SbVCl4I4 [Pmmm]
functional: PBE+D3(BJ)
DOS within ~0.2 eV of EF: 0.386 states/eV per atom
near-EF spin polarization: 34.42 %
maximum site-projected spin moment: 1.045 μ_B

MgSnGe2Sb4 [Cm], ε_[010] = -1.5%, uniaxial
functional: DFT (r2SCAN)
DOS within ~0.2 eV of EF: 0.335 states/eV per atom
tension-positive uniaxial stress: -1.576 GPa

RbKHgO2 [I4mm], ε_[001] = -2.4%, uniaxial
functional: DFT (PBE)
wavenumber of the lowest-lying optical phonon at the Brillouin zone centre (negative if imaginary): 57.74 cm^-1
mean clamped-ion dielectric constant: 3.026
static refractive index n(0) averaged over directions: 1.740
extraordinary minus ordinary refractive index: 0.242

NiBr2 [P-3m1]
functional: rev-vdW-DF2
mean atomic volume: 23.2 A^3/atom
experiment: NiBr2 (R-3m): volume 24.21 Å³/atom (diffraction)

ordered Hf0.5Zr0.5SSe, 2D form, +2% in-plane biaxial strain
functional: PET-OMat-S+D3(BJ) (machine-learned potential)
ΔE vs. the undeformed cell: 8.230 meV atom⁻¹
mean normal membrane stress (tension positive): 1.618 N/m

Cs2BaSnBr5Cl [Amm2]
functional: DFT (PBEsol)
remark: doubtful
CBM effective mass: 0.31 m_e

PbZnSeTe [Pmm2]
functional: PBE+D3(BJ)
E_form: -0.29 eV per atom

ordered Ge0.375Si0.625 [Cm]
functional: DFT (LDA)
hole eff. mass (directional harmonic avg.): 0.147 m_e

ordered Sb2Te0.5Se0.5 [P-3m1], ε_[0001] = +1.5%, uniaxial
functional: DFT (PBEsol)
cell parameter a: 4.144 Å
c-axis lattice parameter: 23.30 Å
ρ: 6.645 g/cm^3
avg. NN distance rNN: 2.929 Å
smallest first-neighbour distance of selenium: 2.909 Å
maximum first-shell bond length around selenium: 3.170 Å

KCdI3 [Pm-3m]
functional: DFT (PBEsol)
DOS within ~0.2 eV of EF: 0.362 states/eV per atom

Al4InN5 [R-3m]
functional: PET-OMat-S (machine-learned potential)
wavenumber of the lowest-lying optical phonon at the Brillouin zone centre (negative if imaginary): 114.1 cm^-1

ordered Sn0.5Ge0.5O2 [I-4m2], ε_[001] = +2.4%, uniaxial
functional: PET-OMAD-S (machine-learned potential)
mean atomic volume: 12.2 A^3/atom

Ta2V2TiC5 [I4/mmm]
functional: DFT (r2SCAN)
mean atomic volume: 10.2 A^3/atom

Y3TiO6 [P-62m]
functional: DFT (r2SCAN)
mean atomic volume: 17.1 A^3/atom

AgNiAl2 [P-6m2]
functional: DFT (r2SCAN)
E_form: -0.26 eV per atom

TiRuIr2O8 [Pmmm]
functional: MACE-MPA-0 (machine-learned potential)
wavenumber of the lowest-lying optical phonon at the Brillouin zone centre (negative if imaginary): -203.6 cm^-1